Simulation summary

crystal; space group; theory; largest local moment [μB]; Js [T]; ferromagnetic stabilization energy relative to the lowest competing magnetic order [meV per magnetic atom]; experimental value
barium monoferrite; P6_322, hexagonal; r2SCAN; 3.44; 0.00; -498; BaFe2O4 (gamma, stuffed tridymite, orthorhombic Cmc2_1, Cmc21): ordered moment = 3.74 μB (for Fe, 300 K, neutron powder diffraction)